[r²SCAN, from the Fermi surface] CsBa2LaNi8P8 (space group No. 129): mean plasma frequency = 4.16 eV
[anisotropic Eliashberg theory in r²SCAN] CsLaNi4P4 (space group No. 129): superconducting transition temperature from anisotropic Eliashberg theory with the r2SCAN functional = 4.8 K
[r²SCAN+rVV10] Y2Se3 (space group No. 167): cell volume per atom = 28.5 Å³/atom
[DFT-r2SCAN] RbK3Hg4Sb4Te10Se2 (space group No. 1): formation energy per atom = -0.51 eV/atom
[r²SCAN+rVV10] YIn7N8 (space group No. 156), temperature: 300, grain: 20: c-axis lattice thermal conductivity at 300 K from the Boltzmann transport equation with r2SCAN = 54.91 W m-1 K-1
[DFT-r2SCAN] RbPt6Cd6 (space group No. 71): formation energy per atom = -0.36 eV/atom
[Boltzmann equation in r²SCAN+rVV10] Pb6CdTe7 (space group No. 148), temperature: 300: average relative linewidth ⟨Γ/ω⟩ at 300 K from the r2SCAN phonon Boltzmann equation = 8.50 %
[perturbation theory (r²SCAN)] HfSnTe3 (space group No. 70), temperature: 600, bands: hse06, carriers: holes, doping: 19: high-frequency dielectric constant used as input to AMSET = 13.4
[optB86b-vdW] orthorhombic GeS (space group No. 62): cell volume per atom = 20.4 Å³/atom [expt.: volume 20.54 Å³/atom (diffraction)]
[r²SCAN+D4] PtTe (space group No. 166): modulus of rigidity (G) = 23 GPa, Young's modulus = 60 GPa
[DFT-HSE06] ZrTiO4 (space group Pca21): magnetic moment = 0.00 μB per atom
[DFT-r2SCAN] LaTaO4 (space group No. 14): energy relative to competing phases = -51 meV/atom